Simulation summary

With hybrid DFT (HSE06), we obtain for barium zirconate (Imma, orthorhombic) a calculated band gap of 4.75 eV. In experiments on BaZrO3 (perovskite, Pm-3m), the band gap is 5.0 eV (powder, optical spectroscopy).
Calculations on Na₂PbI₄ (Cmmm, orthorhombic) with DD-RSH-CAM yield a calculated smallest direct gap of 4.605 eV.
Calculations on CdIn₂SnO₆ (R3, rhombohedral) (+3% uniaxial strain along [1-100], other dimensions held) with SevenNet-0 (machine-learned potential) yield an energy relative to the unstrained cell of 8.463 meV/atom and a uniaxial stress, positive in tension of 6.537 GPa.
Calculations on silica (Pnma, orthorhombic) with DFT (r2SCAN) yield a lowest optical phonon at the zone centre (negative if imaginary) of 99.75 cm⁻¹, a mean electronic relative permittivity of 3.087 and a long-wavelength refractive index (mean over directions) of 1.757. Measurements on SiO2 (amorphous) find a refractive index of 1.45 (infrared). Measurements on SiO2 (phase not stated) find an electronic permittivity of 2.3 (from n squared).
With EV93, we obtain for NaRhSe₂ (P3̄m1, trigonal) a hole mass (harmonic mean over directions) of 1.516 m_e.
Calculations on B3N2As (I-4m2) (at 5 GPa) with DFT (r2SCAN) yield a change in volume of -1.860 %.
Calculations on Ba₂IrCu (R3m, rhombohedral) (at 2 GPa) with HSE03+SOC (remark: doubtful) yield a mean Fermi velocity of 2.641 10⁵ m/s.
Calculations on KClF₆ (R3̄, rhombohedral) with r2SCAN+D3(BJ) (remark: without LO-TO splitting) yield a highest zone-center phonon of 572 cm⁻¹.
With DD-r2SCANH, we obtain for GaAlN₂ (Cm, monoclinic) (+0.75% uniaxial strain along [100]) a calculated band gap of 4.99 eV.
With DFT (PBEsol), we obtain for NaAu₂Cl₃ (I4/mmm, tetragonal) (remark: without LO-TO splitting) a highest zone-center phonon of 294 cm⁻¹.
With PBEsol+D3(BJ), we obtain for MgCd₄S₅ (I4̄, tetragonal) an electron effective mass of 0.16 electron masses.
Calculations on Ga5P2As2Sb (R3m) (at 1.5 GPa) with DFT (PBEsol) yield a volume of 22.3 Å³ per atom.